Within PBEsol, Zr3Ti2N5 (C2/m, #12) (+2.25% shear strain between [001] and [010]) is found to have an electronic density of states near the Fermi level (within about 0.2 eV) of 0.384 states/eV per atom, a strain energy per atom of 3.417 meV/atom and a σ_shear of 4.469 GPa.
Within PET-OMAD-S (machine-learned potential), ZnSiN2 (P3m1) (+3.6% biaxial strain in the (0001) plane, other dimensions held) is found to have a strain energy per atom of 36.12 meV/atom and a mean in-plane normal stress in the tension-positive convention of 14.37 GPa.
galena (PbS) (Fm-3m) (-1.5% uniaxial strain along [001]) was studied in LDA, where its average volume per atom equals 24.7 Å³/atom. Experimentally, unstrained PbS (Fm-3m) has a volume of 25.91 Å³/atom (150 K, diffraction).
Ta3VS10 (Pm, #6) was studied in PBEsol, where its mass per unit volume equals 4.107 g/cm³, its mean NN distance equals 2.216 Å, its a-axis length equals 5.755 Å, its cell length b equals 4.486 Å, its unit-cell parameter c equals 14.32 Å and its β angle of the conventional unit cell equals 90.15 deg.
Within PBEsol, Pt2Si (I4/mmm) (+3.6% uniaxial strain along [100]) is found to have a lowest q = 0 optical phonon frequency ν_opt (minus sign if imaginary) of 140.6 cm^-1.
Within PBE, SiO2 (Pna21, #33) (-3% biaxial strain in the (001) plane) is found to have a calculated VBM–CBM gap of 5.73 eV. In the lab, unstrained SiO2 (phase not stated) shows a band gap of 9.0 eV (300 K).
La2GaAlO6 (P4/mmm, #123) was studied in LDA, where its lowest q = 0 optical phonon frequency ν_opt (minus sign if imaginary) equals 84.47 cm^-1.
MgCdZnO3 (Cm, #8) (+1.5% biaxial strain in the (001) plane) was studied in SevenNet-l3i5 (machine-learned potential), where its average volume per atom equals 14.0 Å³/atom.